Simulation summary

* MnAlF5 [Immm], +2.4% biaxial strain in the (100) plane: WC largest spin moment on one atom 4.441 μB, energy relative to the unstrained cell 9.379 meV/atom, mean in-plane stress, positive in tension 4.920 GPa; vs expt.: unstrained MnAlF5 (phase not stated): ordered moment 4.05 μB (for Mn, 1.2 K)
* RuHCl6 [C2/m], at 2 GPa: LDA largest spin moment on one atom 1.333 μB
* Ag₂MnS₃SeSi [Cm, monoclinic]: HSE06 largest spin moment on one atom 4.510 μB
* gadolinium pyrosilicate (Gd₂Si₂O₇) [C2/m, monoclinic]: r2SCAN largest spin moment on one atom 6.921 μB
* RbCrS2 [R3m], -2% biaxial strain in the (10-10) plane: PBEsol largest spin moment on one atom 2.822 μB, energy relative to the unstrained cell 6.538 meV/atom, mean in-plane stress, positive in tension -2.582 GPa
* manganese(II) oxide (MnO) [Cmc2₁, orthorhombic]: r2SCAN largest spin moment on one atom 4.079 μB; vs expt.: MnO (rhombohedrally distorted rocksalt, antiferromagnetic, Fm-3m): ordered moment 4.55 μB (for Mn, 7.7 K, neutron powder diffraction)
* SbCoF6 [R-3]: r2SCAN largest spin moment on one atom 2.744 μB
* cesium hexafluorocobaltate(IV) (Cs₂CoF₆) [Fm3̄m, cubic]: r2SCAN (remark: doubtful: the run may have ended in a false, metastable or unconverged electronic or spin state) largest spin moment on one atom 3.466 μB
* orthorhombic copper germanate [Pmma, orthorhombic], ε_[010] = -1%, uniaxial: HSE06+D3(BJ) (remark: not the ground state) largest spin moment on one atom 0.775 μB, energy relative to the unstrained cell 1.251 meV/atom, uniaxial stress, positive in tension -3.406 GPa
* TmAgSe2 [P-421m]: HSE06 largest spin moment on one atom 1.972 μB
* C₂N₂NiSSe [Cm, monoclinic], ε_[010] = -1.5%, uniaxial: HISS largest spin moment on one atom 1.621 μB
* CuAgCoBr4 [I-4], +3% uniaxial strain along [110], other dimensions held: LDA+U largest spin moment on one atom 2.629 μB